Calculated properties

orthorhombic Ta₂NbSb (Ama2) | optB88-vdW (remark: doubtful: it includes the strain energy of another functional's geometry) | ΔH_f: -0.10 eV/atom
hexagonal sulfur trioxide (P6₃22) | TM | calculated band gap: 0.00 eV
Ge5Pb3C6 (Cm) | MS-PBEl | electronic density of states near the Fermi level (within about 0.4 eV): 0.241 states/eV per atom
tetragonal BeAg₂SnTe₄ (I4̄2m), +0.75% shear strain between [100] and [001] | PET-OMAD-S (machine-learned potential) | E_strain: 0.113 meV/atom | shear stress σ_s: 0.160 GPa
tetragonal MgTaCu₂ (P4/mmm) | r²SCAN | ΔH_f: 0.05 eV/atom
NaAgTe (P63/mmc) | WC (remark: without LO-TO splitting) | highest-frequency Γ mode without LO–TO splitting: 173 cm-1
hexagonal HfPtSi (P6̄2m) | GGA-PBEsol | volume per atom: 15.8 Å^3/atom [experiment: HfPtSi (Pnma): volume 15.91 Å³/atom (diffraction)]
orthorhombic Ba₂SnOS₃ (Immm) | optB88-vdW | average electron effective mass: 0.24 m_e
AlN (Fm-3m) | mBEEF | volume per atom: 8.1 Å^3/atom [experiment: AlN (P63mc): volume 10.43 Å³/atom (diffraction)]
hexagonal Ti₆Al₂P (P6̄2m) | PET-OMat-S (machine-learned potential) (remark: without LO-TO splitting) | highest-frequency Γ mode without LO–TO splitting: 417 cm-1
Sc2HfN3 (I4/mmm) | MN15-L | calculated band gap: 0.00 eV
monoclinic Al₄BNPAs₃ (Cm) | TASK | average electron effective mass: 0.46 m_e
tetragonal MgCu₄P₂ (P4₂/mnm) | GGA-PBEsol | incompressibility: 124 GPa
Al2PSb (R3m) | LC-ωPBE | calculated band gap: 5.42 eV
orthorhombic Nb₂HfC₃ (Immm), on the lattice of Nb2TiC3 | SOGGA | electronic density of states near the Fermi level (within about 0.2 eV): 0.285 states/eV per atom
monoclinic LuScAu₂O₆ (P2/m) | GGA-PBEsol (remark: without LO-TO splitting) | highest-frequency Γ mode without LO–TO splitting: 762 cm-1
B2 nickel monoaluminide (Pm3̄m), +2% uniaxial strain along [110], other dimensions held | optB88-vdW (remark: without LO-TO splitting) | highest-frequency Γ mode without LO–TO splitting: 279 cm-1
SrN2 (I4/mmm) | r²SCAN | volume per atom: 15.1 Å^3/atom
cubic HfRu₂Si (Fm3̄m) | PBEsol+DMFT | maximum long-time d-shell magnetic moment in the paramagnetic phase: 0.062 Bohr magnetons | largest instantaneous d-shell moment m_inst: 1.425 Bohr magnetons
monoclinic Co₂Ir₂Ni (Cm) | GGA-PBEsol | net magnetic moment μ: 0.50 μ_B/atom
tetragonal niobium arsenide (I4₁md), +3.6% shear strain between [100] and [001] | PET-MAD-S 1.6 (machine-learned potential) | E_strain: 6.330 meV/atom | shear stress σ_s: 3.282 GPa
rhombohedral Y₂TeH₄ (R3̄m) | r²SCAN (remark: doubtful) | average electron effective mass: 0.61 m_e
cubic ZrRhAs (F4̄3m) | LDA | volume per atom: 18.0 Å^3/atom
Co2AlSi2 (P-3m1), +0.75% biaxial strain in the (10-10) plane | r²SCAN | electronic density of states near the Fermi level (within about 0.2 eV): 0.285 states/eV per atom | E_strain: 1.847 meV/atom | average in-plane normal stress (+ tensile, − compressive): 3.221 GPa